Computed values

Experimentally, GaS (P63/mmc) has a volume of 21.57 Å³/atom (diffraction). At the HSE06 hybrid DFT level, hexagonal GaS shows a volume of 24.2 Å^3/atom. At the DFT (PBEsol) level, FeNbSb half-Heusler shows an enthalpy of formation of -0.40 eV/atom. According to r2SCAN0, FeOCl in Pmmn has a rigidity modulus μ of the isotropic aggregate of 21.9 GPa, a polycrystalline elastic modulus E of 53.8 GPa, an isotropic Poisson ratio ν of 0.229, an elastic constant C<sub>11</sub> of 165 GPa, an elastic constant C<sub>12</sub> of 55.6 GPa and an elastic constant C<sub>13</sub> of 5.9 GPa. According to BEEF-vdW, pyrochlore Re<sub>2</sub>Cd<sub>2</sub>O<sub>7</sub> has an enthalpy of formation of -1.36 eV/atom.